phenanthrene (C14H10): theory against experiment

Volume: calculated: PET-OMat-S+D3(BJ) (machine-learned potential) 9.541 Å³/atom; optB88-vdW 9.127 Å³/atom; HSE06+D3 9.716 Å³/atom; HSE06+D3(BJ) 9.55 Å³/atom; r2SCAN+D3(BJ) 9.414 Å³/atom; rVV10 9.447 Å³/atom; r2SCAN+rVV10 9.38 Å³/atom | experiment: 10.09 Å³/atom (diffraction)
Highest zone-center phonon (calculated without LO-TO splitting): calculated: rVV10 3129 cm⁻¹; r2SCAN+D3(BJ) 3213 cm⁻¹; HSE06+D3(BJ) 3241 cm⁻¹; PET-OMat-S+D3(BJ) (machine-learned potential) 3143 cm⁻¹ | experiment: 3088 cm⁻¹ (295 K, Raman scattering)
Formation energy: calculated: r2SCAN+rVV10 0.004 eV/atom | experiment: 110.4 kJ/mol, or 0.04768 eV/atom (formation enthalpy, micro-combustion calorimetry); 110.1 kJ/mol, or 0.04755 eV/atom (formation enthalpy, 298.15 K, combustion calorimetry)